| Compound | Symmetry | Method | Result | measured |
|---|---|---|---|---|
| moganite (SiO2) | C2/c | r2SCAN | static dielectric constant 4 | SiO2 (amorphous, silica glass): static permittivity 3.8 (298 K) |
| MgPt₇ | Fm-3m | r2SCAN | formation energy -0.3 eV per atom | formation enthalpy -211.2 kJ/mol (powder, 298 K, solution calorimetry in liquid tin) |